{"formula": "BRbS₄Th", "sg": "P2₁/m, monoclinic", "xc": "HSE06", "theoretical electronic band gap [eV]": 3.2}
{"formula": "BiO₈V₂Y", "sg": "I4̄m2, tetragonal", "xc": "GW (G₀W₀@r2SCAN)", "theoretical electronic band gap [eV]": 4.6, "observed": "Bi0.5Y0.5VO4 (alloy, I41/amd): band gap 2.7 eV (diffuse reflectance onset)"}